* NbNiC [P4/nmm]: GGA-PBEsol shear modulus 134 GPa, Young's modulus 341 GPa
* AgAsGeO6 [P312, trigonal]: r²SCAN shear modulus 84 GPa, Young's modulus 214 GPa
* K2NiF4-type O4RuSr2: r²SCAN shear modulus 78.1 GPa, Young's modulus 199 GPa [measured: shear modulus = 66.8 GPa (a Voigt average, at room temperature, from the elastic constants, on a single crystal)]
* Fe6NiIr3 [R3m]: r²SCAN shear modulus 63 GPa, Young's modulus 172 GPa